When the (110) face of Ni2VAl (Fm-3m, no. 225) (NSP calculation) is calculated with DFT-PBEsol, the workfunction is 4.61 eV.
When the (001) face of Mn6FeZnN2 (P4/mmm, no. 123) is calculated with DFT-r2SCAN, the specific surface energy is 1.36 J/m².
We ran r2SCAN+rVV10 on ScPtIn (P-62m, no. 189) and found that its product of bulk resistivity and electron mean free path is 15.3 10⁻¹⁶ Ω m², its ρλ along the best axis is 9.5 10⁻¹⁶ Ω m², its worst-axis ρλ product is 21.8 10⁻¹⁶ Ω m² and its net transport spin polarization along the majority-spin direction is 0.00 %.
When Bi2O2Te (I4/mmm) (face: (0 0 1)) is calculated with r2SCAN+rVV10, with faces that a learned potential relaxed and DFT didn't, the 5 nm particle formation energy from slabs optimized with a machine learning potential rather than DFT is -0.928 eV per atom.
We ran DFT-r2SCAN on Cd15MnSi16N32 (P1) and found that its formation energy from the elements is -0.75 eV per atom.
We ran DFT-PBEsol on Ti3MoIr (Cmcm, no. 63) and found that its G is 83 GPa and its Young's modulus of elasticity is 216 GPa.
We ran DFT-r2SCAN on PtSnS (Pca21) and found that its mean linear thermal expansion coefficient at 300 K within the full quasi-harmonic approximation (r2SCAN) is 8.3 ppm/°C and its absolute ratio of negative- to positive-Grüneisen mode contributions to thermal expansion at 300 K, calculated with r²SCAN is 0.00 %.
We ran r2SCAN+D4 on the (0001) face of NbTeSe (P3m1, no. 156) and found that its specific surface energy is 0.17 J/m².
When ErAlGeO5 (Pbam, no. 55) is calculated with DFT-HSE06 (remark: 4f levels left out), the computed band gap is 5.85 eV.
When K4Sn3Se8 (Ccce, no. 68) is calculated with DFT-r2SCAN, the V/N is 32.1 Å³ per atom.
When Ag2HgSiSe4 (I-42m, no. 121) is calculated with DFT-r2SCAN, the formation energy from the elements is -0.32 eV per atom.
When Nb3Te4S2 (C2/m, no. 12) is calculated with vdW-DF3-opt2, the formation energy from the elements is -0.68 eV per atom.
We ran the study of doping limits (r2SCAN, against HSE06's band edges) on TmPO4 (I41/amd) and found that its n-type pinning energy below the CBM is 1.95 eV and its lowest Fermi level attainable by p-type doping, referenced to the VBM is 0.55 eV.
When Ba24Pt3Ti20O69(CO3) (P3m1) is calculated with DFT-r2SCAN, the V/N is 13.5 Å³ per atom.
When the (-211) surface of La7HoAg8O16 (P-1) is calculated with DFT-r2SCAN (remark: 4f levels left out), the E_vac − E_VBM is 4.87 eV.
When In7Ga8Al16WO48 (C2, no. 5) is calculated with DFT-r2SCAN, the bulk modulus B_0 is 126 GPa.
When Fe5Ni3 (Cmmm, no. 65) is calculated with DFT-r2SCAN, the ρ_calc is 8.26 g cm⁻³, the energy above the lowest-energy combination of other phases is 37 meV atom⁻¹, the atomisation energy per atom is 4.71 eV per atom and the density of states at the Fermi level is 0.65 per eV per atom.
In experiments on LuVO4 (I41/amd), the band gap is 3.8 eV (single crystal). We ran HSE06 with spin-orbit coupling on zircon-type LuVO4 and found that its computed band gap is 4.48 eV.
We ran DFT-r2SCAN on the F interstitial in Zr2V2C3 (C2/m, no. 12) and found that its binding energy E_b of one inserted F atom is 2.80 eV, its relaxation volume of one F interstitial is 8.1 Å³ and its net spin moment change of the simulation cell after inserting one fluorine atom is 0.00 Bohr magnetons.
We ran DD-r2SCANH with spin-orbit coupling on Ba2CaP2 (P2_1/c, no. 14) and found that its excess of the smallest direct bandgap over the fundamental bandgap at the DD-r2SCANH level is 0.00 eV.
We ran HSE06+D3 on CuHg2AlTe4 (Pmn2_1, no. 31) and found that its computed band gap is 1.19 eV.
When the F interstitial in Zr3O (R32, no. 155) is calculated with DFT-r2SCAN, the binding energy E_b of one inserted F atom is 3.94 eV, the relaxation volume of one F interstitial is 3.6 Å³ and the net spin moment change of the simulation cell after inserting one fluorine atom is 0.00 Bohr magnetons.
We ran DFT-r2SCAN on Dy2Cd3 (Cmcm) (remark: 4f moments left out; the magnetic order is undecided) and found that its site magnetic moment (max.) is 0.20 Bohr magnetons, its magnetization is 0.00 T, its magnitude of the spin polarisation of the Fermi-level density of states is 0.00 % and its energy by which FM order is favored over the best competing order is -1 meV per magnetic atom.
We ran DFT-HSE06 on Sn2Sb2Te5 (P-3m1, no. 164) and found that its computed band gap is 0.26 eV.
When the (211) face of cubic SrVO3 is calculated with DFT-r2SCAN, the specific surface energy is 1.02 J/m².
When α-CaAlF5 (C2/c, no. 15) is calculated with a hybrid's calculation of manganese's light (HSE06 ΔSCF on r2SCAN+U's structure, scaled to measurement), the Mn²⁺ emission energy is 2.438 eV.
When Y36W5SbO72 (P-1) is calculated with DFT-r2SCAN, the formation energy from the elements is -3.59 eV per atom.
When Mg3O(OH)4 (P-3m1, no. 164) is calculated with r2SCAN+U, scaled to measurement, the Mn²⁺ emission energy (r2SCAN+U) is 1.64 eV.
We ran r2SCAN+rVV10 on InSI (Pmmn, no. 59) and found that its total magnetic moment per atom is 0.00 μB/atom.
When KNaS3 (Cmc2_1, no. 36) is calculated with r2SCAN+rVV10, the G is 11 GPa and the Young's modulus of elasticity is 28 GPa.
When Ba2LuO4 (I4/mmm, no. 139) is calculated with DFT-r2SCAN, the G is 47 GPa and the Young's modulus of elasticity is 121 GPa.
We ran the study of doping limits (r2SCAN, against HSE06's band edges) on ScIn3S6 (R3, no. 146) and found that its n-type pinning energy below the CBM is -0.168 eV and its lowest Fermi level attainable by p-type doping, referenced to the VBM is 0.79 eV.